Co$_{7}$RuTa$_{3}$Ti (space group R3m) was studied in PBEsol, where its a-axis lattice constant equals 4.705 Å and its lattice constant c equals 23.41 Å.
Within r2SCAN+D3(BJ), Br substituting for Te (site 7 of 7) in Bi3Sb3Se2Te7 (space group P3m1) (1 in 21) is found to have an a-axis lattice constant of 4.309 Å, a lattice constant c of 30.37 Å, a mean distance between the dopant and its 6 nearest neighbours of 3.283 Å and a relative change in volume per atom of 0.107 %.
Within r2SCAN, Mn substituting for Ru in hcp Ru (space group P63/mmc) (1 in 36) is found to have an a-axis lattice constant of 2.697 Å, a lattice constant c of 4.260 Å, a mean distance between the dopant and its 12 nearest neighbours of 2.645 Å and a relative change in volume per atom of -0.557 %.
Experimentally, TaFeGe (Pnma) has a = 6.241, b = 3.781, c = 7.253 Å (single crystal, single-crystal X-ray diffraction, on the paper's own axes). Within PBEsol, TaFeGe (space group Pnma) is found to have an a-axis lattice constant of 6.200 Å, a cell parameter along the b axis of 3.816 Å, a lattice constant c of 7.019 Å, a calculated density of 12.37 g/cm3, a mean distance to the closest neighbouring atom of 2.448 Å and a closest atom–atom distance of 2.342 Å.